When BaMgS2 in R-3m is calculated with GGA-PBEsol, the ΔEf is -1.66 eV atom⁻¹.
When ordered Ba₀.₅Sr₀.₅RuO₃ in Amm2 is calculated with r²SCAN, the density of electronic states g(E) within roughly 0.2 eV on either side of the Fermi level is 0.595 states/eV per atom.
When GeSi₂N₄ in P2₁/m (uniaxial [010] strain of +1%) is calculated with GFN1-xTB (tight binding), the computed Eg is 3.69 eV.
We ran r²SCAN on CaMgSi in Pnma and found that its lowest ω_opt(Γ) (< 0 if imaginary) is 125.7 cm-1.
When ordered Ga₀.₈₇₅Al₀.₁₂₅As₀.₇₅Sb₀.₂₅ in Pm is calculated with GFN1-xTB (tight binding), the lowest ω_opt(Γ) (< 0 if imaginary) is 18.07 cm-1.
When VNbC₂ in P-6m2 is calculated with WC, the density of electronic states g(E) within roughly 0.2 eV on either side of the Fermi level is 0.589 states/eV per atom and the ⟨vF⟩ is 4.332 10⁵ m/s.
When Mn₂Si₅ in P4/mmm is calculated with MACE-MPA-0 (machine-learned potential), the c44 is 69.49 GPa, the polycrystalline Poisson's ratio ν (Hill average) is 0.280, the longitudinal sound speed in the polycrystalline material is 7.582 km/s, the aggregate shear-wave velocity VS is 4.192 km/s and the elastic Debye temperature θD is 582.5 K.
When AlN (uniaxial [0001] strain of +2%) is calculated with PBE+D2, the directional harmonic mean hole mass ⟨1/mh*⟩⁻¹ is 0.737 mₑ, the E_strained − E_unstrained is 4.554 meV/atom and the axial stress under uniaxial loading (tensile positive) is 7.069 GPa.
We ran PBEsol+SOC on TlSe in P6₃/mmc and found that its density of electronic states g(E) within roughly 0.2 eV on either side of the Fermi level is 0.513 states/eV per atom and its ⟨vF⟩ is 5.460 10⁵ m/s.
We ran Stillinger-Weber (force field) on ordered Cd₀.₅Hg₀.₅Se in Pmn2₁ and found that its volume per atom is 27.9 Å³ per atom.
We ran PBE+D3 on SiO₂ in I4/mmm (under an applied pressure of 6 GPa) and found that its volume per atom is 17.0 Å³ per atom. As measured, SiO2 (P3221) at ambient pressure has a volume of 12.56 Å³/atom (298 K, diffraction).
When BaPbSn₂O₆ in P4/mmm (+1.6% biaxial strain in (001), no Poisson relaxation) is calculated with SevenNet-0 (machine-learned potential), the E_strained − E_unstrained is 7.617 meV/atom and the mean in-plane stress σ∥ (positive = tensile) is 5.080 GPa.
We ran GGA-PBEsol on Sm-type Li and found that its volume per atom is 20.1 Å³ per atom. Experimentally, it has a volume of 21.06 Å³/atom (20 K, diffraction).
We ran r²SCAN on B2 RuAl in Pm-3m ((001) plane strained biaxially by +1.2%) and found that its density of electronic states g(E) within roughly 0.2 eV on either side of the Fermi level is 0.765 states/eV per atom, its ⟨vF⟩ is 5.714 10⁵ m/s, its E_strained − E_unstrained is 3.943 meV/atom and its mean in-plane stress σ∥ (positive = tensile) is 4.174 GPa.
We ran GFN1-xTB (tight binding) on ε-Ti₂N in P4₂/mnm ((001) plane strained biaxially by -2.4%) and found that its E_strained − E_unstrained is 12.31 meV/atom and its mean in-plane stress σ∥ (positive = tensile) is -6.819 GPa.
We ran r²SCAN on PtAg₃ in Pm-3m ((001) plane strained biaxially by +2.25%) and found that its volume per atom is 16.8 Å³ per atom.
We ran GGA-PBE on CoCu4In in Cmc21 and found that its cell length a is 4.871 Å, its length of lattice vector b is 8.501 Å and its cell parameter along the c axis is 7.857 Å.
We ran GGA-PBE on Cu3Au-type NiPt₃ and found that its c44 is 120.5 GPa, its largest single-site spin moment (m_max) is 0.781 μ_B, its polycrystalline Poisson's ratio ν (Hill average) is 0.341, its longitudinal sound speed in the polycrystalline material is 4.503 km/s, its aggregate shear-wave velocity VS is 2.211 km/s and its elastic Debye temperature θD is 302.7 K.
We ran optB88-vdW on YH₂F in P4/mmm and found that its computed lowest direct band-gap energy E_dir is 2.554 eV.
When Ti₂Mo₂C₃ in R3m is calculated with PET-OMat-S (machine-learned potential), the c44 is 56.65 GPa, the polycrystalline Poisson's ratio ν (Hill average) is 0.314, the longitudinal sound speed in the polycrystalline material is 7.082 km/s, the aggregate shear-wave velocity VS is 3.691 km/s and the elastic Debye temperature θD is 545.8 K.
We ran rVV10 on SnMoS₃Se in P3m1 and found that its cell length a is 3.578 Å, its cell parameter along the c axis is 11.89 Å, its crystallographic density Dx is 4.908 g cm⁻³ and its average nearest-neighbor distance is 2.560 Å.
We ran GGA-PBEsol on ordered Cd₀.₂₅Zn₀.₇₅S in Pm ((100) plane strained biaxially by -2.4%) and found that its computed lowest direct band-gap energy E_dir is 1.637 eV. In experiments on Cd0.25Zn0.75S (alloy, P63mc), the band gap is 3.2 eV (film, optical absorption).
When ordered Ge₀.₅Si₂.₅N₄ in I-4 ((001) plane strained biaxially by +3%) is calculated with GFN1-xTB (tight binding), the E_strained − E_unstrained is 17.50 meV/atom and the mean in-plane stress σ∥ (positive = tensile) is 8.700 GPa.
We ran HSE06@PBE on chalcopyrite In₀.₅Ga₀.₅P in I-42d ((001) plane strained biaxially by +3%) and found that its computed Eg is 1.52 eV. In experiments on In0.5Ga0.5P (phase not stated), the band gap is 1.83 eV (p-type).